First-principles data

According to PET-MAD-S 1.6 (machine-learned potential), HfZr4CN4 in R3m (+1.5% biaxial strain in the (0001) plane) has an atomic volume of 12.5 Å^3/atom. At the PW91 level, manganese sulfide in P63/mmc shows a largest local magnetic moment (spin contribution) of 2.847 μB. In the lab, MnS (α, Fm-3m) shows an ordered moment of 5 μB (for Mn, low temperature, neutron diffraction). According to rev-vdW-DF2, VSn2S6 in P-3m1 has an electron spin polarization in an energy window around EF of 84.34 % and a largest local magnetic moment (spin contribution) of 1.148 μB. According to DFT (PBEsol), a 2D sheet of SnTaS4 (+3% equibiaxial in-plane strain) has a work function φ of 5.68 eV. According to DFT (PBE), lithium aluminum disulfide in P3m1 ((0001) in-plane biaxial strain of +3%, no out-of-plane cell relaxation) has a calculated Eg of 1.38 eV. At the DFT (PBE) level, cupric oxide in P42/mmc shows an atomic volume of 11.4 Å^3/atom. Experimentally, CuO (C2/c) has a volume of 10.13 Å³/atom (diffraction). At the DFT-LDA level, BaSiN2 in R3m shows a calculated Eg of 0.76 eV. In experiments on BaSiN2 (Cmce), the band gap is 4.1 eV (powder, diffuse reflectance). According to DFT-LDA, Pt3Co3Fe2 in P4mm has a mean density of states in a window of roughly ±0.2 eV centred on EF of 0.891 states/eV per atom, an electron spin polarization in an energy window around EF of -27.19 % and a largest local magnetic moment (spin contribution) of 2.924 μB.